r2SCAN gives rhombohedral Si19Te8 (R3c) a volume of 21.7 Å³/atom.
r2SCAN gives SrAg2 (Imma) a volume of 25.5 Å³/atom. In the lab, SrAg2 (Imma) shows a volume of 25.57 Å³/atom (diffraction).
r2SCAN+rVV10 predicts that Ti4OS8Cl6 (C2/c) has a volume of 23.3 Å³/atom.
r2SCAN predicts that tetragonal BaAuIn2Sn (I4mm) has a volume of 28.1 Å³/atom.
r2SCAN predicts that orthorhombic Sc7Cu2Te2 (Imm2) has a volume of 22.1 Å³/atom.
r2SCAN predicts that cubic MgAl3 (Pm-3m) has a volume of 17.3 Å³/atom.
r2SCAN gives TiNiIr2 (P4/mmm) a volume of 13.4 Å³/atom.
r2SCAN predicts that MoFe2 (Fd-3m) has a volume of 13.0 Å³/atom.
r2SCAN+U predicts that FePaF6 (Immm) has a volume of 19.4 Å³/atom.
r2SCAN predicts that monoclinic Ca3AgGa3 (C2/m) has a volume of 24.5 Å³/atom.
r2SCAN+rVV10 predicts that monoclinic Rb4Br3F (P2/c) has a volume of 35.3 Å³/atom.
r2SCAN gives tetragonal Fe2CoAlC (P4/mmm) a volume of 10.8 Å³/atom.
r2SCAN gives cubic Th6Mg23 (Fm-3m) a volume of 25.2 Å³/atom.
r2SCAN predicts that orthorhombic KNiU2S4 (Cmcm) has a volume of 22.8 Å³/atom.
r2SCAN predicts that CaCuMnSe3 (P21/m) has a volume of 21.3 Å³/atom.
r2SCAN predicts that monoclinic BeP (C2/m) has a volume of 14.9 Å³/atom.
r2SCAN predicts that tetragonal Y2Pd9Cu (P4/mmm) has a volume of 16.2 Å³/atom.
r2SCAN predicts that tetragonal Sr2Cu4GaSi3 (P-4m2) has a volume of 17.5 Å³/atom.
r2SCAN gives orthorhombic La3Mn2Ga9 (Immm) a volume of 19.9 Å³/atom.
r2SCAN gives Fe3Co3Si2 (R3m) a volume of 10.8 Å³/atom.
r2SCAN gives NbNi6Cu (P-6m2) a volume of 11.4 Å³/atom.
r2SCAN+rVV10 predicts that Ti3TeSe6 (P-3m1) has a volume of 23.6 Å³/atom.
r2SCAN predicts that monoclinic AgTa2O6 (C2/m) has a volume of 13.0 Å³/atom.
r2SCAN gives tetragonal WPd12Zn3 (P4/mmm) a volume of 14.6 Å³/atom.
r2SCAN predicts that LaPdAuSn2 (P21/m) has a volume of 23.4 Å³/atom.
r2SCAN gives tetragonal Ca2MgAu4Zn3 (P-4m2) a volume of 20.5 Å³/atom.
r2SCAN+rVV10 predicts that triclinic C30H28N2O4S4 (P-1) has a volume of 9.8 Å³/atom.
r2SCAN gives Sr4Rh2Ga3 (C2/m) a volume of 26.8 Å³/atom.
r2SCAN+rVV10 gives rhombohedral CsK2Ag3Bi2 (R-3m) a volume of 32.8 Å³/atom.
r2SCAN gives orthorhombic Sr2Ag5Zn4 (Fmmm) a volume of 21.3 Å³/atom.
r2SCAN gives tetragonal ordered W0.25Mo0.75 (P4/mmm) a volume of 15.7 Å³/atom.
r2SCAN predicts that monoclinic Ba2Mg2Ag (C2/c) has a volume of 35.4 Å³/atom.